Task: estimate the hybrid DFT (HSE06) result for RbSbO2 [C2/c].
Answer: average volume per atom 22 A^3/atom

Q: What does DFT (r2SCAN) give for intermetallic RuNi [No. 156]?
A: The average volume per atom is 12 A^3/atom.

Task: estimate the vdW-DF2 result for KLaHf2O6 [C2/m].
Answer: average volume per atom 20 A^3/atom

Task: estimate the DFT-PBEsol result for Co2Cu3Al2 [C2/m].
Answer: average volume per atom 12 A^3/atom

Task: estimate the hybrid DFT (HSE06) result for InGa<sub>2</sub>AsSb<sub>2</sub> [No. 44].
Answer: average volume per atom 29 A^3/atom

Q: What does SevenNet-l3i5 (machine-learned potential) give for intermetallic TiAg<sub>4</sub> [No. 71]?
A: The average volume per atom is 18 A^3/atom.

Q: What does DFT-PBEsol give for intermetallic Ir<sub>2</sub>Co<sub>3</sub>Ag [No. 156]?
A: The average volume per atom is 13 A^3/atom.

Q: What does DFT-PBEsol give for CaSnO3 [R-3]?
A: The average volume per atom is 13 A^3/atom.
Measurements on it find a volume of 13.29 Å³/atom (diffraction).

Task: estimate the DFT (r2SCAN) result for 9R perovskite BaSiO<sub>3</sub>.
Answer: average volume per atom 12 A^3/atom

Task: estimate the SevenNet-0 (machine-learned potential) result for intermetallic Y<sub>2</sub>RhSn [No. 11] (remark: doubtful: it relaxed to a cell whose proportions differ from the given one's by over 8%).
Answer: average volume per atom 25 A^3/atom

Task: estimate the hybrid DFT (HSE06) result for ZrAg2Sn [Fm-3m].
Answer: average volume per atom 20 A^3/atom

Q: What does DFT-PBEsol give for intermetallic Ag<sub>2</sub>InGa<sub>2</sub>Sn<sub>3</sub> [No. 21]?
A: The average volume per atom is 22 A^3/atom.

Q: What does DFT (r2SCAN) give for BaAu<sub>2</sub>SiS<sub>2</sub>Se<sub>2</sub> [No. 18]?
A: The average volume per atom is 26 A^3/atom.

Q: What does hybrid DFT (HSE06) give for TiPt3CuAg [Pm]?
A: The average volume per atom is 15 A^3/atom.

Task: estimate the HSE12s result for intermetallic Ti<sub>4</sub>Zn<sub>2</sub>Al<sub>3</sub>Ga<sub>3</sub> [No. 8].
Answer: average volume per atom 15 A^3/atom

Q: What does DFT-PBEsol give for intermetallic Pt<sub>2</sub>Ag<sub>3</sub> [No. 84]?
A: The average volume per atom is 16 A^3/atom.

Q: What does DFT (r2SCAN) give for cesium copper selenide (CsCu<sub>5</sub>Se<sub>3</sub>) [No. 51]?
A: The average volume per atom is 21 A^3/atom.
In the lab, it shows a volume of 20.49 Å³/atom (300 K, diffraction).

Task: estimate the rVV10 result for YBiO<sub>2</sub>I<sub>2</sub> [No. 99].
Answer: average volume per atom 25 A^3/atom

Task: estimate the DFT-PBEsol result for intermetallic VFe<sub>2</sub>Zn<sub>3</sub> [No. 123].
Answer: average volume per atom 12 A^3/atom

Q: What does DFT (r2SCAN) give for PdAl2 [Fm-3m]?
A: The average volume per atom is 17 A^3/atom.

Task: estimate the HISS result for full-Heusler HfNi<sub>2</sub>Sn [No. 225].
Answer: average volume per atom 15 A^3/atom
Measurements on it find a volume of 15.19 Å³/atom (diffraction).

Q: What does PET-OMat-S (machine-learned potential) give for intermetallic MnFe<sub>2</sub>Ni<sub>2</sub> [No. 12]?
A: The average volume per atom is 11 A^3/atom.

Task: estimate the DFT-PBEsol result for HfTaSi [P4/nmm].
Answer: average volume per atom 17 A^3/atom

Task: estimate the DFT (r2SCAN) result for intermetallic ZrIrCu [No. 63].
Answer: average volume per atom 16 A^3/atom